Computed values

r²SCAN gives CoSn-type PtTl a volume of 21.9 A^3/atom.
r²SCAN predicts that HfZr3O8 [I-42m] has a volume of 11.2 A^3/atom.
HSE gives scheelite-type BiAsO4 a volume of 12.6 A^3/atom. As measured, BiAsO4 (I41/a) has a volume of 12.58 Å³/atom (diffraction).
r²SCAN predicts that LiTi2Al3 [P4/mmm] has a volume of 15.6 A^3/atom.